First-principles data

GW (G₀W₀@PBE) run on ordered AlP0.5As0.5 (R3m), +1.5% strain applied along the [0001] axis finished: computed smallest direct gap = 2.944 eV
HSE run on ordered W0.5Mo0.5Se2, 2D form, +3.6% in-plane uniaxial strain perpendicular to the shortest lattice vector finished: computed smallest direct gap = 1.911 eV
HSEsol run on MgZn5S3Se3 (Pm) finished: computed smallest direct gap = 2.681 eV
GGA-PBEsol run on SiCO4 (P21), (010) plane strained biaxially by +2.4%, remaining dimensions unchanged finished: computed smallest direct gap = 6.377 eV
rev-vdW-DF2 run on ScBAl2N4 (Pm) finished: computed smallest direct gap = 3.174 eV
r²SCAN run on tetragonal trizinc diphosphide, (100) biaxial strain, ε = +3% finished: computed smallest direct gap = 0.470 eV; vs experiment: unstrained Zn3P2 (P42/nmc): band gap = 1.5 eV (300 K, direct)
GW (G₀W₀@PBE) run on B1 rubidium chloride, under an applied pressure of 1 GPa finished: computed smallest direct gap = 7.966 eV; vs experiment: RbCl (rocksalt, Fm-3m) at ambient pressure: band gap = 8.2 eV (80 K, direct, Γ15(3/2)-Γ1 interband threshold, optical absorption)
PBE+D3(BJ) run on ordered W0.25Mo0.75SSe (P3m1), (0001) plane strained biaxially by +2%, remaining dimensions unchanged finished: computed smallest direct gap = 0.788 eV
GGA-PBE run on cubic hafnium(IV) oxide finished: computed smallest direct gap = 3.882 eV; vs experiment: HfO2 (monoclinic, P21/c): smallest direct gap = 5.61 eV (powder, 300 K, diffuse reflectance)
B3LYP run on GaB7N8 (Imm2) finished: computed smallest direct gap = 3.546 eV
GGA-PBEsol run on ordered Sn0.25Ge0.25Si0.5O2 (Imm2), under an applied pressure of 15 GPa finished: computed smallest direct gap = 3.167 eV
LDA run on CdPO3 (R3) finished: computed smallest direct gap = 1.505 eV
GW (G₀W₀@LDA) run on Ga2AlAs3 (P3m1), using the Ga2AlP3 cell parameters finished: computed smallest direct gap = 2.374 eV
HSE run on LiBiHfTiO6 (F-43m), under an applied pressure of 9 GPa finished: computed smallest direct gap = 2.764 eV
GGA-PBE run on CuAgCl2 (P-4m2) finished: computed smallest direct gap = 0.396 eV
GGA-PBE run on Mg4HfSiO8 (C2/m), at 8 GPa finished: computed smallest direct gap = 3.571 eV
HSE run on ordered Hf0.5Zr0.5GeO4 (Amm2), using the HfZrTi2O8 cell parameters finished: computed smallest direct gap = 2.186 eV
revPBE run on baddeleyite titanium(IV) oxide finished: computed smallest direct gap = 2.348 eV; vs experiment: TiO2 (anatase, I41/amd): smallest direct gap = 3.5 eV
optB88-vdW run on Pb3ZrTi2O9 (Pmm2), (100) biaxial strain, ε = -1.5% finished: computed smallest direct gap = 2.178 eV
PBE0@PBE run on ordered Cd0.5Zn0.5S (Pm) finished: computed smallest direct gap = 3.168 eV
HSE06@PBE run on Li2HOI (Pnma) finished: computed smallest direct gap = 5.487 eV
GW (G₀W₀@PBE) run on ordered AlAs0.5Sb0.5 (P3m1) finished: computed smallest direct gap = 1.113 eV
HSE06@PBE run on ZrO2 (P42/nmc), +1.6% uniaxial strain along [100] finished: computed smallest direct gap = 6.117 eV; vs experiment: ZrO2 (tetragonal, P42/nmc): smallest direct gap = 5.87 eV (film, nanostructure, 5 nm layers in Al2O3 nanolaminate, Al2O3 absorption subtracted, optical transmission and reflection)
HSE run on Mg2SnSe6S, 2D form finished: computed smallest direct gap = 2.404 eV